DFT results

TaMo2CrN4 in P-6m2 by LDA → N(E) within ~0.4 eV of EF 0.470 states/eV per atom
Mg5Ge in R32, (10-10) surface, 6.3 Å film by PBEsol → work function Φ 3.8 eV
(100)-oriented TaNiAl2 surface in I-4m2, 5.7 Å thick film by PBE → mean nearest-neighbor separation 2.613 angstrom, height difference between the highest and lowest nuclei in the film 4.010 angstrom, shortest interatomic distance 2.558 angstrom
WMoSe4 in Cc by HSE06@PBE → theoretical electronic band gap 1.3 eV [expt.: Mo0.5W0.5Se2 (monolayer, P63/mmc): optical gap 1.65 eV (monolayer, 12 K, photoluminescence)]